Sc₂NS (R3̄m, no. 166) by r2SCAN meta-GGA => bulk resistivity at room temperature 25.8 uOhm cm
Ti₂AlN MAX phase by DFT (PBEsol) => bulk resistivity at room temperature 18.1 uOhm cm; vs measured: resistivity = 25 μΩ cm (ceramic)
AlTi₄N₃ (P6̄m2, no. 187) by r2SCAN meta-GGA => bulk resistivity at room temperature 43.2 uOhm cm; vs measured: AlTi4N3 (P63/mmc): resistivity = 261 μΩ cm (295 K, research group's compilation)
LaZn₂Si₂ (I4/mmm, no. 139) by r2SCAN meta-GGA => bulk resistivity at room temperature 20.9 uOhm cm
NiAs-type titanium monoarsenide by DFT (PBEsol) => bulk resistivity at room temperature 37.5 uOhm cm
CsRuHgAs (P4/nmm, no. 129) by r2SCAN meta-GGA => bulk resistivity at room temperature 45.5 uOhm cm
ZrGa₃ (Pm3̄m, no. 221) by r2SCAN meta-GGA => bulk resistivity at room temperature 13.8 uOhm cm
Sc2ON (R-3m) by DFT (PBEsol) => bulk resistivity at room temperature 10.4 uOhm cm